Computed values

According to PBE, kagome LuMn6Sn6 (space group P6/mmm) (spins alternating (0001) planes) has a volume of 18 Å³ per atom.
According to r2SCAN, Ga3AsSb2 (space group P3m1, #156) ((0001) in-plane biaxial strain of +2%) has a volume of 28 Å³ per atom.
At the PET-OMat-S (machine-learned potential) level, cubic barium zirconate (space group Pm-3m, #221) (at 1.5 gigapascals) shows a volume of 15 Å³ per atom. In experiments on BaZrO3 (Pm-3m) at ambient pressure, the volume is 14.73 Å³/atom (diffraction).
According to PBE, MgZnGe2O6 (space group R3, #146) has a density of 5.537 g/cm³, a mean distance to the nearest neighbour of 1.914 Å, a lattice constant a of 5.080 Å, a lattice constant c of 13.32 Å and a mean distance from the Ge site to its 6 nearest neighbours of 1.951 Å.
At the WC level, half-Heusler HfNiSi shows a hole mass (harmonic mean over directions) of 0.716 m_e.
According to LDA, zinc hexafluorosilicate (space group P4/mmm, #123) has a computed band gap of 0.3 eV.
At the PBE level, InAl2N3 (space group Cm, #8) ((010) in-plane biaxial strain of -2.4%) shows a lattice constant a of 11.77 Å, a lattice constant b of 3.314 Å, a lattice constant c of 7.559 Å, a density of 4.905 g/cm³, a mean distance to the nearest neighbour of 1.924 Å and a shortest distance from N to its first shell of neighbours of 1.840 Å.
According to PBE, HfW3S4O4 (space group Cmmm) has a lattice constant a of 6.986 Å, a lattice constant b of 8.566 Å, a lattice constant c of 6.108 Å, a density of 8.379 g/cm³ and a mean distance to the nearest neighbour of 2.169 Å.